Computed values

PdAuCuSn₂ in No. 156
functional: HSE06
mean density of states in a window of roughly ±0.2 eV centred on E_F: 0.268 states/eV per atom

Hf₃PbO₈ in No. 71
functional: HSE12
computed direct band gap: 3.422 eV

TaV₂ in No. 139, using the ZrV₂ cell parameters
functional: PBEsol
mean density of states in a window of roughly ±0.2 eV centred on E_F: 1.617 states/eV per atom
mean Fermi speed: 3.229 10⁵ m/s
intraband plasma frequency ω_p (isotropic average): 5.641 eV
unscreened plasma energy in the basal plane: 6.173 eV
free-carrier plasma energy in the c direction: 4.388 eV
direction-averaged ρλ: 5.813 10⁻¹⁶ Ω m²

ordered NaAlS₀.₅Se₁.₅ in No. 5
functional: PBEsol
E_form: -1.06 eV/atom

zinc blende ZnS in No. 216
functional: PBEsol
mean electronic dielectric constant ε_∞: 6.095
static refractive index n(0) averaged over directions: 2.469
Δn (n_e − n_o): 0.000
expt.: electronic permittivity 5.2 (sphalerite), refractive index 2.36 (β, single crystal, at 600 nm); ZnS (wurtzite, P63mc): size of the birefringence 0.02

TaWSe3Te in P3m1, +1.5% biaxial strain in the (0001) plane
functional: rVV10
mean density of states in a window of roughly ±0.2 eV centred on E_F: 0.521 states/eV per atom
ΔE vs. the undeformed cell: 5.393 meV atom⁻¹
mean in-plane stress (negative in compression): 2.504 GPa

Cs2Ge2BrCl5 in Cm
functional: PBEsol
remark: without LO-TO splitting
ω_max(Γ): 302 cm-1

In2BNP2 in Cm, -0.75% uniaxial strain along [001]
functional: HISS
computed band-gap energy: 0.86 eV

KScZr₂O₆ in No. 44
functional: HSE06
ρ: 4.673 g cm⁻³
nearest-neighbor distance averaged over all atoms: 2.092 Å
cell parameter a: 5.880 Å
lattice constant b: 7.895 Å
cell length c: 5.550 Å
average nearest-neighbor distance at the 6-coordinate Zr site: 2.109 Å

Sn₂Si₇C in No. 160, biaxial ε_∥ = -0.75%, (0001) plane
functional: r²SCAN
lowest q = 0 optical phonon frequency ν_opt (minus sign if imaginary): 52.38 cm-1

ordered RbCd₀.₅Zn₀.₅F₃ in No. 225
functional: r²SCAN
cell parameter a: 8.525 Å
ρ: 4.961 g cm⁻³
nearest-neighbor distance averaged over all atoms: 2.251 Å

Ta2Nb3V in R-3m
functional: r²SCAN
mean density of states in a window of roughly ±0.4 eV centred on E_F: 0.979 states/eV per atom
highest Γ-point phonon frequency of the simulation cell: 360.7 cm-1
TaV₂–TaNb₂ mixing energy (Fd3̄m endmembers as reference): 20.69 meV atom⁻¹

GaAlBAs₃ in No. 44
functional: LDA
K_0: 89 GPa

NaBaAgGeSe₄ in No. 82
functional: TM
hole effective mass (harmonic mean over directions): 1.177 m_e

HfMoS₃Te in No. 156
functional: revTPSS
computed band-gap energy: 0.00 eV

zinc blende mercury telluride, biaxial ε_∥ = -1.5%, (001) plane
functional: r²SCAN+SOC
volume: 35.0 Å^3/atom
expt.: unstrained HgTe (F-43m): volume 33.70 Å³/atom (diffraction)